- LiCrTi2N4 (Imma, orthorhombic): DFT (PBEsol) formation enthalpy -1.3 eV per atom
- tetragonal LiYF4: r²SCAN+rVV10 formation enthalpy -4.1 eV per atom
- LiNbO3-type MgTiO3: r²SCAN+rVV10 volume 10 Å3/atom [measured: MgTiO3 (R-3): volume = 10.25 Å³/atom (diffraction)]
- SrPd2Tl2 (Pnma, orthorhombic): DFT (r2SCAN) formation enthalpy -0.5 eV per atom
- Ti4GaN2 (Cmcm, orthorhombic), (130) face: DFT (r2SCAN) surface energy per unit area 1.8 J/m2
- Mg3Si2O5(OH)4 (P31m): r²SCAN+rVV10 formation enthalpy -2.5 eV per atom [measured: Mg3Si2O5(OH)4 (chrysotile, antigorite): formation enthalpy = -4360 kJ/mol (298.15 K)]
- Nd3ZnN (Pnma, orthorhombic): DFT (r2SCAN) volume 24 Å3/atom
- La6WO12 (R-3, rhombohedral): hybrid DFT (HSE06) HSE06 conduction-band complexity factor 0.9, me* (HSE06, lightest direction) 15.65 mₑ, effective mass m* of electrons along the axis of largest mass from the HSE06 hybrid functional 19.28 mₑ, minimum vertical separation between the two lowest conduction bands near the CBM (HSE06) 0.07 eV, assured electron complexity factor (HSE06) 0.9, assured electron density-of-states effective mass (HSE06) 11.94 mₑ
- BaCdAl4O8 (P-31m, trigonal): hybrid DFT (HSE06) calculated minimum direct band gap 5.38 eV, calculated Eg (with SOC) 5.35 eV, calculated density 4.60 g/cm³, energy relative to competing phases 16 meV per atom
- Mg7SnMo16O32 (I-42m, tetragonal): r²SCAN+U site magnetic moment (max.) 1.73 Bohr magnetons, magnetic polarization J 0.00 T, energetic preference for ferromagnetism over the lowest-lying alternative ordering -226 meV per magnetic atom
- Ti2RhAl (I4/mmm, tetragonal), (001) face: DFT (r2SCAN) surface energy per unit area 2.2 J/m2
- TiMo2C2 (C2/c): DFT (r2SCAN) rigidity modulus 153 GPa, tensile modulus 379 GPa
- Ag2CuTaTe4 (P-42m): DFT (r2SCAN) volume 31 Å3/atom
- KMgBO3 (P213): hybrid DFT (HSE06) calculated minimum direct band gap 6.32 eV, calculated density 2.54 g/cm³, energy relative to competing phases -4 meV per atom [measured: density = 2.543 g/cm³ (powder, X-ray density, X-ray diffraction)]
- ordered Ta0.25Nb0.75C (Pm-3m, cubic): r²SCAN+rVV10 magnetic moment per atom 0.0 μB/atom
- Sr6Ga5N (R-3c), (01-12) surface: DFT (r2SCAN) surface energy per unit area 0.7 J/m2
- tetragonal SrHfO3: DD-r²SCANH with spin-orbit coupling DD-r2SCANH minimum direct gap minus fundamental gap 0.00 eV
- Ru16AuSi15 (Fm-3m, cubic): DFT (r2SCAN) rigidity modulus 99 GPa, tensile modulus 264 GPa
- Rb2Pb2Te3 (Pnma), neutral Te vacancy, Te-rich: r²SCAN+rVV10 formation enthalpy 2.1 eV
- RbLaSe4 (P4/nbm, tetragonal): r²SCAN+rVV10 calculated density 5.00 g/cm³, energy relative to competing phases 7 meV per atom, E_coh 4.06 eV per atom
- K2CoCr4O14·2H2O (P-1, triclinic): r²SCAN+rVV10 (remark: the magnetic order is undecided) site magnetic moment (max.) 2.53 Bohr magnetons, magnetic polarization J 0.10 T, energetic preference for ferromagnetism over the lowest-lying alternative ordering 0.0 meV per magnetic atom
- Ti3MoB4 (Pm): DFT (r2SCAN) magnetic moment per atom 0.0 μB/atom
- TiSn2O4 (P42/mbc), (110) surface: DFT (r2SCAN) surface energy per unit area 0.3 J/m2
- ordered Mg0.5Cd0.5O (I-42d, tetragonal): DFT (r2SCAN) calculated density 5.06 g/cm³, energy relative to competing phases 111 meV per atom, E_coh 4.12 eV per atom
- LiIr4Al3 (I4/mmm, tetragonal): DFT (r2SCAN) formation enthalpy -0.9 eV per atom
- Nb6Cr7 (R-3m), (01-12) surface, no spin: DFT (PBEsol) surface energy per unit area 3.2 J/m2
- KLaSe2 (R-3m, rhombohedral): DFT (r2SCAN) calculated density 4.30 g/cm³, energy relative to competing phases -124 meV per atom, E_coh 4.57 eV per atom
- LiAg7Mg16Ga8Te32 (I-42m), (110) surface: DFT (r2SCAN) surface energy per unit area 0.3 J/m2
- Ba5Ag6 (Cmmm, orthorhombic): DFT (r2SCAN) formation enthalpy -0.3 eV per atom
- Ti3GeO8 (Cmmm, orthorhombic), (010) face: DFT (r2SCAN) surface energy per unit area 0.7 J/m2
- Mn6Co5Ge (P3m1, trigonal): DFT (r2SCAN) volume 12 Å3/atom
- ScTi2N2 (C2/m): DFT (r2SCAN) calculated density 4.59 g/cm³, energy relative to competing phases 90 meV per atom, E_coh 6.25 eV per atom, DOS at EF 0.48 per eV per atom